Computed values

## ordered Ga0.8Al0.2Sb (Imm2)
DFT (PBE) results
elastic Debye temperature: 253.3 K

## Hg1 Mg2 (Pnma)
MACE-MPA-0 (machine-learned potential) results
volume: 21.6 Å³/atom
experiment: volume 21.05 Å³/atom (diffraction)

## (0001) α-rhodium(III) oxide surface, t_film = 9.2 Å
HSE06@PBE results
electron affinity: 4.32 eV

## InAg3 (I4/mmm), (100) surface, 8.4 Å film
optB88-vdW results
work function: 4.22 eV

## (110) ordered Hf0.4Zr0.2Ti0.4N surface (I4/mmm), t_film = 4.4 Å
DFT (PBEsol) results
surface energy: 1.63 J/m2

## Ge1 Ni1 Pd1 Si1 (P21/m)
PET-OMat-S (machine-learned potential) results
remark: without LO-TO splitting
highest zone-center phonon: 341 cm-1

## lanthanum lutetium oxide (P3m1)
PBE+D3 results
remark: doubtful
hole mass (harmonic mean over directions): 1.134 m_e

## ordered Zr0.5Ti0.5N (P4/mmm), neutral V_Ti defect, 32-atom cell, μi = μi(pure element)
MACE-MPA-0 (machine-learned potential) results
formation energy: 2.52 eV

## silver subfluoride (Ag2F) (P-3m1), (10-10) surface plane, t_film = 5.1 Å
r2SCAN+D3(BJ) results
work function: 5.95 eV

## (11-20) ordered HgSe0.5Te0.5 surface (P3m1), t_film = 4.6 Å
SCAN results
electron affinity: 3.93 eV

## (110) Cd1 Mn2 Si1 surface (P4/mmm), t_film = 5.8 Å
RPBE results
magnetic moment: 1.41 μB/atom

## t-zirconia, N_O defect, 1 in every 16 substituted
DFT (PBEsol) results
lattice constant a: 3.612 Å
lattice constant c: 5.140 Å
mean distance from the doped site to its 2 nearest neighbours: 2.088 Å
change in volume per atom: 0.672 %

## (11-20) C3 Si2 Ta1 surface (P3m1), t_film = 6.3 Å
DFT (PBEsol) results
calculated band gap: 0.22 eV

## disilicon dinitride oxide (Cmc21), neutral O_i defect, supercell size: 30 atoms
r2SCAN+D3(BJ) results
calculated widest gap near the Fermi level: 5.066 eV
calculated gap between filled and empty levels: 5.066 eV

## ordered In0.5Ga0.5S0.25Se0.75 (P3m1), Pb_In defect (next to 1 Ga and 3 S), 12.5% Pb doping
DFT-LDA results
remark: doubtful: the moment doesn't fit the electron count, so bands are partly filled on this k-mesh
net spin moment of the cell: 0.605 μB
largest spin moment on one atom: 0.102 μB

## ordered Ge0.75Si0.25 (P63mc), (0001) biaxial strain, ε∥ = -1.6%
HSE06 hybrid DFT results
calculated widest gap near the Fermi level: 0.809 eV
calculated gap between filled and empty levels: 0.809 eV

## Ta3W3C5 (Cm)
optB88-vdW results
density of states within about 0.4 eV of the Fermi level: 0.399 states/eV per atom

## Bi1 Ge2 Sb1 Te5 (Cm), neutral F_i defect, supercell size: 36 atoms
DFT-LDA results
net spin moment of the cell: 0.910 μB
largest spin moment on one atom: 0.185 μB

## ordered In0.5Al0.5P0.25Sb0.75 (Pmm2), Sn_In defect (next to 4 Sb), 25% Sn doping
RPBE+D3 results
calculated gap between filled and empty levels: 0.000 eV

## Al1 Ba1 Cd1 Si2 (P3m1)
DFT (PBE) results
lattice constant a: 4.371 Å
lattice constant c: 7.861 Å

## O9 Re2 W1 (P-3m1)
DFT (PBEsol) results
volume: 13.2 Å³/atom

## ordered InTe0.5Se0.5 (R3m), neutral V_Te defect, 28-atom cell, μi = μi(pure element)
PBE+D3(BJ) results
formation energy: 1.48 eV

## S4 Sn1 V1 (C2/m), sheet, 1 layer thick
rVV10 results
cleavage energy: 0.41 J/m2

## Br3 Cs1 Hf1 (P63/mmc)
DFT (PBE) results
density of states within about 0.4 eV of the Fermi level: 0.432 states/eV per atom

## Pb5 S3 Se3 Sn1 (P1), Cl_S defect (next to 5 Pb and 1 Sn), 1 in every 6 substituted
DFT (PBEsol) results
remark: doubtful
substitution energy: -0.21 eV

## Li2NiO2 (Immm), neutral Li vacancy, 45-atom cell
DFT (PBEsol) results
net spin moment of the cell: 1 μB
largest spin moment on one atom: 0.094 μB

## Mo2 S6 W1, neutral Mo_W defect in a sheet, supercell size: 36 atoms
DFT (PBEsol) results
electron affinity: 4.18 eV

## HfTa2NbC4 (P2/m), neutral C vacancy (next to 1 Hf, 2 Nb and 3 Ta), 32-atom cell
r2SCAN meta-GGA results
density of states within about 0.4 eV of the Fermi level: 0.269 states/eV per atom

## MgCdCl4 (P2/c), sheet, 1 layer
PBE+D3(BJ) results
cleavage energy: 0.19 J/m2

## Ca2N (R-3m), (10-11) surface, 9.1 Å film
DFT (PBEsol) results
surface energy: 0.70 J/m2

## Ag2 Al1 Li1 (Fm-3m), neutral V_Al defect, 32-atom cell, μi = μi(pure element)
r2SCAN meta-GGA results
formation energy: 1.40 eV

## Sr4Hf3ZrO12 (P4/m)
DFT (PBE) results
volume: 14.0 Å³/atom